* trigonal Pt₂Al₃ (P3̄m1), +1.5% (0001) biaxial strain: DFT-PBEsol resistivity at 300 K 7 μΩ cm
* rhombohedral GeTe, at p = 0.5 GPa: MACE-MPA-0 (machine-learned potential) volume 28 Å³/atom [experimental value: GeTe (Fm-3m) at ambient pressure: volume = 27.27 Å³/atom (diffraction)]
* hexagonal ordered Si₀.₅Sn₀.₅ (P6̄m2), +0.75% (0001) biaxial strain: DFT-HSE06 calculated band gap 0.6 eV
* hexagonal Au₂InSn (P6̄m2): DFT (LDA) calculated band gap 0.0 eV
* L11 PtCu (R3̄m), at p = 10 GPa: DFT-PBE volume 13 Å³/atom
* gray tin (Sn): DFT-PBE density of states within about 0.2 eV of the Fermi level 0.086 states/eV per atom
* tetragonal TaAl₃ (I4/mmm), in the HfAl₃ lattice: DFT-r2SCAN density of states within about 0.2 eV of the Fermi level 0.154 states/eV per atom, mean Fermi velocity 3.622 10⁵ m/s, Drude plasma energy (mean over directions) 1.938 eV, Drude plasma energy (in the basal plane) 1.841 eV, resistivity times mean free path, ρλ (mean over directions) 51.17 10⁻¹⁶ Ω m², resistivity times mean free path, ρλ (in the basal plane) 58.90 10⁻¹⁶ Ω m²
* tetragonal ordered AlSb₀.₂₅As₀.₇₅ (I4̄2m): DFT-PBEsol elastic constant C13 50.40 GPa, elastic constant C33 98.90 GPa, elastic constant C44 46.77 GPa, Poisson's ratio (Hill average) 0.271, Vickers hardness (empirical estimate) 5.454 GPa, longitudinal speed of sound in a polycrystal 5.452 km/s
* cubic ordered Sc₀.₂₅Al₀.₇₅N (Pm3̄m): DFT-PBEsol density 4.116 g/cm³, mean distance to the nearest neighbour 2.093 Å, lattice constant a 4.187 Å, mean distance from Sc to its 6 nearest neighbours 2.093 Å, mean distance from Al to its 6 nearest neighbours 2.093 Å
* fluorite-type CoSi2 (Fm-3m), +0.75% uniaxial strain along [001]: WC density of states within about 0.2 eV of the Fermi level 0.337 states/eV per atom, mean Fermi velocity 7.564 10⁵ m/s
* hexagonal W₂VN₃ (P6̄m2), in the Nb₂VN₃ lattice: DFT-r2SCAN resistivity from phonons at 300 K (along c) 25.75 μΩ cm, electron-phonon coupling constant λ 0.908, electrons' mean free path at 300 K 2.816 nm
* trigonal AuGaPAs (P3m1): DFT-r2SCAN density of states within about 0.2 eV of the Fermi level 0.476 states/eV per atom, mean Fermi velocity 6.094 10⁵ m/s
* trigonal Ta₂VNbC₂ (P3m1): DFT-PBEsol resistivity at 300 K 30 μΩ cm
* PbFCl-type PbFI: DFT-PBEsol calculated smallest direct gap 1.831 eV
* trigonal AgCuAl₂ (P3m1): EAM (force field) (remark: doubtful: it relaxed to a cell whose proportions differ from the given one's by over 8%) lowest optical phonon at the zone centre (negative if imaginary) 68.04 cm⁻¹
* beta-La: DFT-PBE bulk modulus 25 GPa [experimental value: bulk modulus = 24.8 GPa (fcc)]